{"formula": "L12 Pt3Ni", "sg": "Pm-3m", "xc": "HSEsol", "computed band gap Eg [eV]": 0.00}
{"formula": "AgInGeS4", "sg": "I-4", "xc": "GW (G₀W₀@PBEsol)", "computed band gap Eg [eV]": 2.59}
{"formula": "27R-SiC", "case": "-2% [0001] uniaxial strain", "expt.": "unstrained SiC (phase not stated): band gap 3.0 eV (indirect, at low temperature)", "xc": "DFT (r2SCAN)", "computed band gap Eg [eV]": 2.28}
{"formula": "RhSn2", "sg": "I4/mcm", "case": "+2% biaxial strain in the (001) plane", "expt.": "unstrained RhSn2 (C16, I4/mcm): band gap 0 eV (a metal, no gap)", "xc": "TM", "computed band gap Eg [eV]": 0.00}
{"formula": "Ru3Zn", "sg": "P-6m2", "xc": "HSE12", "computed band gap Eg [eV]": 0.00}
{"formula": "Sb4SeTe5", "sg": "C2/m", "xc": "MVS", "computed band gap Eg [eV]": 0.00}
{"formula": "Sn2Si2CGe3", "sg": "Amm2", "case": "at 6 GPa", "xc": "hybrid DFT (HSE06)", "computed band gap Eg [eV]": 0.00}
{"formula": "chalcopyrite AgAlTe2", "case": "under 4 GPa", "expt.": "AgAlTe2 (chalcopyrite, I-42d) at ambient pressure: band gap 2.27 eV (direct)", "xc": "hybrid DFT (HSE06)", "computed band gap Eg [eV]": 2.38}
{"formula": "Pt5NiSi3", "sg": "Amm2", "xc": "MS-B86bl", "computed band gap Eg [eV]": 0.00}
{"formula": "LuHAt2", "sg": "P6_3/mmc", "xc": "HSE06+D3", "computed band gap Eg [eV]": 3.31}
{"formula": "WTlOBr4", "sg": "C2/m", "xc": "HISS", "computed band gap Eg [eV]": 0.00}
{"formula": "Mg3SSe2", "sg": "Immm", "xc": "hybrid DFT (HSE06)", "computed band gap Eg [eV]": 2.89}
{"formula": "Li2ScMnSe4", "sg": "P2/m", "xc": "hybrid DFT (HSE06)", "computed band gap Eg [eV]": 0.00}
{"formula": "Ga3Al2Sb5", "sg": "I-4m2", "expt.": "Al0.4Ga0.6Sb (alloy, F-43m): band gap 1.16 eV (300 K, cast ingot, p-type 8.6e17 to 2.8e18 cm-3, optical)", "xc": "DSH", "computed band gap Eg [eV]": 1.21}
{"formula": "Sr2CdSb2", "sg": "Cmc2_1", "xc": "hybrid DFT (HSE06)", "computed band gap Eg [eV]": 1.25}
{"formula": "HfV2WN4", "sg": "Pmm2", "case": "lattice parameters set to HfNb2WN4 values", "xc": "hybrid DFT (HSE06)", "computed band gap Eg [eV]": 0.00}
{"formula": "Nb2CSi", "sg": "Imm2", "case": "lattice parameters set to W2CSi values", "xc": "hybrid DFT (HSE06)", "computed band gap Eg [eV]": 0.00}
{"formula": "SrB2PtO6", "sg": "R-3", "case": "+1% (11-20) biaxial strain", "xc": "hybrid DFT (HSE06)", "computed band gap Eg [eV]": 3.99}
{"formula": "AuLi3", "sg": "Pm-3m", "xc": "hybrid DFT (HSE06)", "computed band gap Eg [eV]": 0.00}
{"formula": "Ca2CuO3", "sg": "Immm", "case": "+1% [001] uniaxial strain", "expt.": "unstrained Ca2CuO3 (Immm): band gap 1.7 eV (electron spectroscopy)", "xc": "mBEEF", "computed band gap Eg [eV]": 0.00}
{"formula": "anatase-type ZrO2", "expt.": "ZrO2 (phase not stated): band gap 5.8 eV", "xc": "hybrid DFT (HSE06)", "computed band gap Eg [eV]": 5.57}
{"formula": "Co2NiAl3", "sg": "P4/mmm", "case": "lattice parameters set to Co2PtAl3 values", "xc": "hybrid DFT (HSE06)", "computed band gap Eg [eV]": 0.00}
{"formula": "Zr3Rh2AuAl3", "sg": "P-62m", "xc": "DFT (r2SCAN)", "computed band gap Eg [eV]": 0.00}
{"formula": "CsICl2", "sg": "R-3m", "xc": "DD-RSH-CAM", "computed band gap Eg [eV]": 4.83}
{"formula": "Cr2Ir", "sg": "Fd-3m", "xc": "hybrid DFT (HSE06)", "computed band gap Eg [eV]": 0.00}
{"formula": "GaAlAs2", "sg": "P3m1", "case": "+0.5% (0001) biaxial strain", "xc": "hybrid DFT (HSE06)", "computed band gap Eg [eV]": 1.53}
{"formula": "Heusler ZrPd2Al", "sg": "Fm-3m", "expt.": "band gap 0 eV (Heusler, a metal, no gap)", "xc": "LDA+SOC", "computed band gap Eg [eV]": 0.00}
{"formula": "Ba4RhAsBrCl", "sg": "P2/m", "case": "uniaxial [010] strain of +2%, laterally clamped", "xc": "PBEsol0", "computed band gap Eg [eV]": 1.93}
{"formula": "Sc4As3S", "sg": "Cmmm", "case": "-1% (001) biaxial strain", "xc": "HISS", "computed band gap Eg [eV]": 0.00}
{"formula": "Ti3Nb2Au", "sg": "P4/mmm", "xc": "DFT (PBEsol)", "computed band gap Eg [eV]": 0.00}
{"formula": "NbSbP2O10", "sg": "P4mm", "case": "+1.6% (001) biaxial strain", "xc": "hybrid DFT (HSE06)", "computed band gap Eg [eV]": 2.94}
{"formula": "K2NaNbO4", "sg": "I-4", "xc": "hybrid DFT (HSE06)", "computed band gap Eg [eV]": 5.50}